Simulation summary

Zn2SSe (R-3m) was studied in vdW-DF (remark: without LO-TO splitting), where its ω_max(Γ) equals 225 cm^-1.
Within MACE-MPA-0 (machine-learned potential), tetragonal WVN2 (P4/mmm) (remark: without LO-TO splitting) is found to have an ω_max(Γ) of 387 cm^-1.
Within DFT (PBEsol), tetragonal TiTaGe2 (P4/mmm) (remark: without LO-TO splitting) is found to have an ω_max(Γ) of 226 cm^-1.
Within PET-MAD-S 1.6 (machine-learned potential), Ti3InN4 (Pm-3m) (remark: without LO-TO splitting) is found to have an ω_max(Γ) of 614 cm^-1.
PdNi6Cu2Sn3 (P-3m1) was studied in DFT (PBEsol) (remark: without LO-TO splitting), where its ω_max(Γ) equals 247 cm^-1.
orthorhombic PbSrTi2O6 (Amm2) (constrained to the BaSrTi2O6 lattice) was studied in DFT (PBEsol) (remark: without LO-TO splitting), where its ω_max(Γ) equals 699 cm^-1.
Within MACE-MPA-0 (machine-learned potential), cubic KScTi2O6 (Fm-3m) (remark: without LO-TO splitting) is found to have an ω_max(Γ) of 886 cm^-1.
Measurements on LiNbO3 (R-3) find a highest zone-centre phonon of 738 cm⁻¹ (powder, Raman scattering). Within DFT (PBE), ferroelectric LiNbO3 (R3c) (remark: without LO-TO splitting) is found to have an ω_max(Γ) of 858 cm^-1.
HgSO4 (F-43m) was studied in DFT (PBE) (remark: without LO-TO splitting), where its ω_max(Γ) equals 1072 cm^-1.
Within DFT (PBE), orthorhombic B3N2P (Imm2) (remark: without LO-TO splitting) is found to have an ω_max(Γ) of 984 cm^-1.
rhombohedral ordered In0.5Al0.5Sb (R3m) (uniaxial strain ∥ [0001]: -3%) was studied in DFT (PBE) (remark: without LO-TO splitting), where its ω_max(Γ) equals 308 cm^-1.
orthorhombic In2GaPSb2 (Imm2) (applied [100]–[001] shear of +3.6%) was studied in PET-OMat-S (machine-learned potential) (remark: without LO-TO splitting), where its ω_max(Γ) equals 287 cm^-1.
rhombohedral ZrTaGe2 (R-3m) was studied in PET-OMat-S (machine-learned potential) (remark: without LO-TO splitting), where its ω_max(Γ) equals 244 cm^-1.
KLaHf2O6 (Fm-3m) (on the lattice of KLaTi2O6) was studied in DFT (PBEsol) (remark: without LO-TO splitting), where its ω_max(Γ) equals 1097 cm^-1.
ZrW2TiSi4 (Pmm2) was studied in PET-OMat-S (machine-learned potential) (remark: without LO-TO splitting), where its ω_max(Γ) equals 417 cm^-1.
Within DFT (PBEsol), Al3P2As (P3m1) (-2.4% biaxial strain in the (0001) plane) (remark: without LO-TO splitting) is found to have an ω_max(Γ) of 446 cm^-1.
Within vdW-DF-cx, P-AuBr (uniaxial strain ∥ [100]: -4.5%) (remark: without LO-TO splitting) is found to have an ω_max(Γ) of 240 cm^-1.
Mg2PBr (R3m) was studied in PET-OMat-S+D3(BJ) (machine-learned potential) (remark: without LO-TO splitting), where its ω_max(Γ) equals 414 cm^-1.
Within DFT (PBEsol), chalcopyrite MgSiAs2 (I-42d) (remark: without LO-TO splitting) is found to have an ω_max(Γ) of 389 cm^-1.
Within DFT (PBEsol), orthorhombic HfSi (Cmmm) (remark: without LO-TO splitting) is found to have an ω_max(Γ) of 318 cm^-1.
tetragonal Ge5HfN8 (I-4) was studied in PET-MAD-S 1.6 (machine-learned potential) (remark: without LO-TO splitting), where its ω_max(Γ) equals 878 cm^-1.
Within DFT (PBE), cubic Cs2AgAsCl6 (Fm-3m) (constrained to the Cs2AgSbCl6 lattice) (remark: without LO-TO splitting) is found to have an ω_max(Γ) of 226 cm^-1.
Within DFT (r2SCAN), CaF2-type CoSi2 (remark: without LO-TO splitting) is found to have an ω_max(Γ) of 349 cm^-1.
tetragonal Y2CoSn8 (P4/mmm) was studied in SevenNet-0 (machine-learned potential) (remark: without LO-TO splitting), where its ω_max(Γ) equals 164 cm^-1.
Experimentally, unstrained BaTiO3 (Amm2) has a highest zone-centre phonon of 532 cm⁻¹ (Raman scattering). Within SevenNet-l3i5 (machine-learned potential), orthorhombic BaTiO3 ((100) biaxial strain, ε = +1.2%) (remark: without LO-TO splitting) is found to have an ω_max(Γ) of 572 cm^-1.
rhombohedral MgPbS2 (R3m) was studied in DFT (PBEsol) (remark: without LO-TO splitting), where its ω_max(Γ) equals 328 cm^-1.
Within DFT (LDA), Ga2AlPAs2 (I-4m2) (remark: without LO-TO splitting) is found to have an ω_max(Γ) of 395 cm^-1.
Within DFT (LDA), cubic RhCo (Pm-3m) (remark: not the ground state; without LO-TO splitting) is found to have an ω_max(Γ) of 232 cm^-1.
Within DFT (PBEsol), CdZnS2 (P-4m2) (remark: without LO-TO splitting) is found to have an ω_max(Γ) of 307 cm^-1.
rhombohedral ScAl3O6 (R-3) was studied in SevenNet-l3i5 (machine-learned potential) (remark: without LO-TO splitting), where its ω_max(Γ) equals 700 cm^-1.
Within rigid-ion Morse (force field), tetragonal Zn4GeSiO8 (I-4) (remark: without LO-TO splitting) is found to have an ω_max(Γ) of 897 cm^-1.
Measurements on NbP (non-centrosymmetric body-centred tetragonal (NbAs type), I41md) find a highest zone-centre phonon of 389.2 cm⁻¹ (single crystal, 300 K, polarized micro-Raman). Within DFT (PBEsol), hexagonal NbP (P-6m2) (remark: without LO-TO splitting) is found to have an ω_max(Γ) of 370 cm^-1.